1. La4Pd2Zn2BC (I4/mmm), +1.2% uniaxial strain along [100]: PET-MAD-S 1.6 (machine-learned potential) (remark: without LO-TO splitting) highest zone-center phonon frequency 759 cm-1
2. sodium scandium tungsten oxide (NaScW2O8) (I-4, no. 82): r2SCAN meta-GGA (remark: without LO-TO splitting) highest zone-center phonon frequency 917 cm-1
3. lanthanum zinc oxide (La2ZnO2) (I4/mmm, no. 139): SevenNet-l3i5 (machine-learned potential) (remark: without LO-TO splitting) highest zone-center phonon frequency 418 cm-1
4. Al4AsSbBi2 (P2/m, no. 10): PET-MAD-S 1.6 (machine-learned potential) (remark: without LO-TO splitting) highest zone-center phonon frequency 264 cm-1
5. lutetium copper oxide (Lu2CuO4) (Cmce, no. 64), keeping the La2CuO4 lattice: DFT (PBEsol) (remark: without LO-TO splitting) highest zone-center phonon frequency 547 cm-1
6. B3As2Sb (Imm2, no. 44): DFT (PBEsol) (remark: without LO-TO splitting) highest zone-center phonon frequency 684 cm-1
7. Mg-Al compound MgAl8 (I4/mmm, no. 139): r2SCAN meta-GGA (remark: without LO-TO splitting) highest zone-center phonon frequency 309 cm-1
8. titanium gold carbide (Ti2Au2C) (R-3m, no. 166): DFT (PBEsol) (remark: without LO-TO splitting) highest zone-center phonon frequency 677 cm-1
9. tantalum telluride (TaTe4) (P4/mcc, no. 124): PET-OMAD-S (machine-learned potential) (remark: without LO-TO splitting) highest zone-center phonon frequency 180 cm-1
10. ordered NbAs0.125P0.875 (Cmm2, no. 35), biaxially strained by +1.6% in the (010) plane: r2SCAN meta-GGA (remark: without LO-TO splitting) highest zone-center phonon frequency 379 cm-1
11. gallium aluminum phosphide (GaAl2P3) (Immm, no. 71): r2SCAN meta-GGA (remark: without LO-TO splitting) highest zone-center phonon frequency 300 cm-1
12. strontium titanium fluoride (SrTiF6) (R-3m, no. 166), biaxially strained by -1.5% in the (0001) plane: SOGGA (remark: without LO-TO splitting) highest zone-center phonon frequency 629 cm-1
13. Ru-Cu-Al compound Ru2CuAl3 (Cmmm, no. 65), keeping the Ru2AuAl3 lattice: r2SCAN meta-GGA (remark: without LO-TO splitting) highest zone-center phonon frequency 358 cm-1
14. barium ruthenium hydride (Ba2RuH6) (Fm-3m, no. 225): r2SCAN meta-GGA (remark: without LO-TO splitting) highest zone-center phonon frequency 1724 cm-1
15. potassium lanthanum cesium iodide (KLaCs2I6) (R3, no. 146): DFT (PBEsol) (remark: without LO-TO splitting) highest zone-center phonon frequency 135 cm-1
16. cesium silver oxide (CsAgO2) (C2/c, no. 15), keeping the RbAgO2 lattice: r2SCAN+D3(BJ) (remark: without LO-TO splitting) highest zone-center phonon frequency 617 cm-1
17. CsSnH (Ama2), +0.75% shear strain between [010] and [100]: PET-MAD-S 1.6 (machine-learned potential) (remark: without LO-TO splitting) highest zone-center phonon frequency 1593 cm-1
18. Yb-Ni-Cd compound YbNi4Cd (F-43m, no. 216), (111) biaxial strain, ε∥ = -3%, ε⊥ = 0: DFT (PBEsol) (remark: without LO-TO splitting) highest zone-center phonon frequency 363 cm-1
19. C15 NbCr2 (Fd-3m, no. 227), +0.8% axial strain in the [001] direction: PET-OMat-S (machine-learned potential) (remark: without LO-TO splitting) highest zone-center phonon frequency 388 cm-1
20. α-quartz SiO2 (P3221), +4.5% shear strain between [1-100] and [0001]: rigid-ion Morse (force field) (remark: without LO-TO splitting) highest zone-center phonon frequency 1066 cm-1; vs lab value: unstrained SiO2 (P3221): highest zone-centre phonon = 1157 cm⁻¹ (1.5 K, infrared reflectivity fit)
21. La2AsS (P4/mmm, no. 123): r2SCAN meta-GGA (remark: without LO-TO splitting) highest zone-center phonon frequency 223 cm-1
22. Zn3Ag (Cmmm): PET-OMat-S (machine-learned potential) (remark: without LO-TO splitting) highest zone-center phonon frequency 187 cm-1
23. TiCoMo (Imma): PET-OMat-S (machine-learned potential) (remark: without LO-TO splitting) highest zone-center phonon frequency 335 cm-1
24. gallium aluminum nitride (GaAl5N6) (P3m1, no. 156), -3% axial strain in the [0001] direction: DFT (PBEsol) (remark: without LO-TO splitting) highest zone-center phonon frequency 877 cm-1
25. Sr2Ag2SeTeF2 (P4mm): PET-MAD-S 1.6 (machine-learned potential) (remark: without LO-TO splitting) highest zone-center phonon frequency 266 cm-1
26. barium copper aluminum silicide (BaCuAlSi2) (I-4m2, no. 119), +1.6% axial strain in the [001] direction: HSE06 hybrid DFT (remark: without LO-TO splitting) highest zone-center phonon frequency 350 cm-1
27. tantalum carbide (TaC) (P-62m, no. 189): PET-OMat-S (machine-learned potential) (remark: without LO-TO splitting) highest zone-center phonon frequency 763 cm-1
28. Bi2Se2IBr (Pm, no. 6), +2.4% axial strain in the [001] direction: rVV10 (remark: without LO-TO splitting) highest zone-center phonon frequency 164 cm-1
29. Cu2SiSe3 (Cmc2_1, no. 36): DFT (PBEsol) (remark: without LO-TO splitting) highest zone-center phonon frequency 420 cm-1
30. iridium silicide (IrSi2) (Cmce, no. 64): HSE06 hybrid DFT (remark: without LO-TO splitting) highest zone-center phonon frequency 483 cm-1
31. SrCa2SSe2 (Immm, no. 71), (001) biaxial strain, ε∥ = -3.6%, ε⊥ = 0: PET-MAD-S 1.6 (machine-learned potential) (remark: without LO-TO splitting) highest zone-center phonon frequency 267 cm-1
32. Ti2RuZn (P4/mmm): PET-OMAD-S (machine-learned potential) (remark: without LO-TO splitting) highest zone-center phonon frequency 295 cm-1